With PET-OMat-S (machine-learned potential), we obtain for AlK₂O₆Ta in Fm3̄m, #225 (-3% uniaxial strain parallel to [001]) an average volume per atom of 12 Å³/atom.
With SCAN, we obtain for B2 RuV in Pm3̄m, #221 (+1.2% uniaxial strain parallel to [111]) an average volume per atom of 13 Å³/atom. In experiments on unstrained RuV (Pm-3m), the volume is 13.50 Å³/atom (diffraction).
With PET-OMAD-S (machine-learned potential), we obtain for ordered Ta₀.₅Nb₀.₅C in P6̄m2, #187 (at a pressure of 20 GPa) an average volume per atom of 10 Å³/atom.
Calculations on MoCo4Ga3 in P4/mmm with GGA-PBEsol yield an average volume per atom of 12 Å³/atom.
Calculations on AgLiNa₂O₂ in I4/mmm, #139 with GGA-PBEsol yield an average volume per atom of 15 Å³/atom.
With r²SCAN, we obtain for AsGa₄NP₂ in P3m1, #156 an average volume per atom of 19 Å³/atom.
With r2SCAN-L, we obtain for vanadium digermanide (VGe₂) in Fddd, #70 an average volume per atom of 15 Å³/atom.
With SevenNet-l3i5 (machine-learned potential), we obtain for CdLi₂O₄Pb in P2/m, #10 an average volume per atom of 12 Å³/atom.
With PET-OMAD-S (machine-learned potential), we obtain for AsGa₂In₄P₅ in P3m1, #156 an average volume per atom of 24 Å³/atom.
With GGA-PBEsol, we obtain for Al₂Co₃Cu in Cm, #8 an average volume per atom of 11 Å³/atom.
Calculations on Cr₂Pd₃Pt₃ in Fmmm, #69 with GGA-PBEsol (remark: not the ground state) yield an average volume per atom of 14 Å³/atom.
Calculations on Co₃NiPt₂ in P3m1, #156 with HSE yield an average volume per atom of 13 Å³/atom.
Calculations on As₇B₃Ga₄ in R3m, #160 with HSE yield an average volume per atom of 19 Å³/atom.
With r²SCAN, we obtain for Te₄Zr₅ in I4/m, #87 (+2% uniaxial strain parallel to [100]) an average volume per atom of 26 Å³/atom. Experimentally, unstrained Te4Zr5 (I4/m) has a volume of 24.74 Å³/atom (293 K, diffraction).
With r²SCAN, we obtain for Ag₇In in Pmmm, #47 an average volume per atom of 18 Å³/atom.
Calculations on Ti7Rh6 in R-3m with GGA-PBEsol yield an average volume per atom of 15 Å³/atom.